When orthorhombic cadmium arsenide CdAs [Pbca] is calculated with HSE06@PBE, the calculated smallest valence-to-conduction band gap at the same k-point is 1.004 eV.

When a (010)-oriented surface of β-lithium gallate (9.6 Å slab) is calculated with r2SCAN, the calculated smallest valence-to-conduction band gap at the same k-point is 3.361 eV. Experimentally, bulk LiGaO2 (Pna21) has a band gap of 5.6 eV (powder, optical band gap).

When a (100)-oriented surface of orthorhombic lithium silver aluminum nitride Li$_2$AgAlN$_2$ [Pmn2$_1$] (8.0 Å slab) is calculated with LDA (remark: doubtful: the cells may differ in a second way, such as a distortion that only some of them made, so their differences needn't come from the stated change), the calculated smallest valence-to-conduction band gap at the same k-point is 1.209 eV.

We ran HSEsol on the (010) surface of SnGe2Se3 [Cm] (6.0 Å film) and found that its calculated smallest valence-to-conduction band gap at the same k-point is 1.040 eV.

We ran HSE06@PBE on a (110)-oriented surface of anatase hafnium oxide (4.2 Å slab) and found that its calculated smallest valence-to-conduction band gap at the same k-point is 4.457 eV. Experiment gives bulk HfO2 (monoclinic, P21/c) a smallest direct gap of 5.61 eV (powder, 300 K, diffuse reflectance).

We ran HSEsol on a (10$\bar{1}$0)-oriented surface of hexagonal diamond (carbon) (10.8 Å slab, dangling bonds saturated with H) and found that its calculated smallest valence-to-conduction band gap at the same k-point is 2.759 eV. Measurements on bulk C (diamond, Fd-3m) find a smallest direct gap of 7.4 eV (single crystal, 300 K, type IIa, optical).

When a (11$\bar{2}$0)-oriented surface of rhombohedral Pb$_2$SSe [R$\bar{3}$m] (8.5 Å slab) is calculated with HSE06, the calculated smallest valence-to-conduction band gap at the same k-point is 1.828 eV. Experiment gives bulk PbS0.5Se0.5 (alloy, Fm-3m) a band gap of 0.33 eV (300 K).

We ran PBEsol on the (100) surface of Mg5S3Te2 [I-4m2] (8.6 Å film) and found that its calculated smallest valence-to-conduction band gap at the same k-point is 2.281 eV.